Computed values

crystal & space group & method & remark & calculated band gap [eV] & measured \\
\hline
Zr$_{6}$Tl$_{2}$O & No. 225 & HSE06 & - & 0.16 & - \\
o-ytterbium manganite & - & HSE06 & - & 0.29 & YbMnO3 (P63cm): optical gap 1.35 eV (powder, absorption edge) \\
Gd$_{3}$TaO$_{7}$ & No. 63 & HSE06 & - & 4.83 & - \\
CdBeS$_{2}$ & No. 33 & DD-r2SCANH with spin-orbit coupling & - & 4.22 & - \\
TlBO$_{3}$ & No. 167 & r2SCAN+rVV10 & - & 1.22 & - \\
CaZnSe$_{2}$ & No. 115 & HSE06 & - & 2.56 & - \\
barium copper tin sulfide & No. 152 & DD-RSH-CAM with spin-orbit coupling & - & 2.44 & band gap 1.96 eV (powder) \\
strontium dioxide & No. 62 & G0W0 with spin-orbit coupling & - & 5.86 & - \\
BiCuOSe & P4/nmm & r2SCAN & - & 0.56 & band gap 0.84 eV (tetragonal ZrSiCuAs-type, powder, UV-Vis-NIR diffuse reflectance) \\
LiCaN & No. 62 & GW (G₀W₀@r2SCAN) & - & 2.62 & - \\
Ba$_{3}$SrSn$_{2}$O$_{6}$ & No. 164 & r2SCAN & - & 2.28 & - \\
Sn$_{3}$TeS$_{2}$ & No. 164 & HSE06 & - & 0.00 & - \\
trigonal Al$_{72}$BiO$_{72}$N$_{23}$ & P3m1, no. 156 & HSE06 & - & 2.80 & - \\
Zr2Se3S3 & Pm & HSE06+D3 & - & 1.10 & - \\
RbYZnS$_{3}$ & No. 63 & G0W0 with spin-orbit coupling & - & 4.42 & - \\
Sr$_{2}$PtAl & No. 160 & optB86b-vdW & - & 0.00 & - \\
Zn$_{3}$Al$_{2}$Te$_{6}$ & No. 5 & an optimally tuned hybrid with spin-orbit coupling & - & 2.46 & - \\
K$_{2}$Ag$_{4}$Se$_{3}$ & No. 12 & HSE06 with spin-orbit coupling & - & 0.62 & - \\
Sr$_{16}$Nb$_{8}$PO$_{24}$N$_{7}$ & No. 10 & HSE06 & - & 0.80 & - \\
YIn3N4 & Cm & HSE06 & - & 1.31 & - \\
La24LuIn7O48 & Cm & r2SCANh & - & 4.17 & - \\
Ba$_{5}$CaMo$_{4}$O$_{18}$ & No. 5 & HSE06 & - & 4.34 & - \\
AlZr6N4 & Cmcm & r2SCAN & - & 0.00 & - \\
Mg$_{4}$CdSe$_{5}$ & No. 156 & HSE06 & - & 2.62 & - \\
zircon-type bismuth vanadium tetraoxide & - & HSE06 with spin-orbit coupling & - & 3.47 & - \\
antimony orthophosphate & No. 11 & HSE06 & - & 5.23 & - \\
La2SbN & Cmce & HSE06 & without spin-orbit coupling & 0.17 & - \\
SrSiO3 & Pm-3m & DD-r2SCANH with spin-orbit coupling & - & 6.29 & - \\
delafossite AgAlO2 & R-3m & HSE06 & - & 2.81 & band gap 3.2 eV (3-layer polytype, powder, diffuse reflectance) \\
NaAlTe$_{2}$ & No. 140 & r2SCAN+rVV10 & - & 1.73 & - \\
Mg3Te2Se & Cc & an optimally tuned hybrid with spin-orbit coupling & - & 3.87 & - \\
chalcopyrite MgSnSb$_{2}$ & - & HSEsol & - & 1.05 & - \\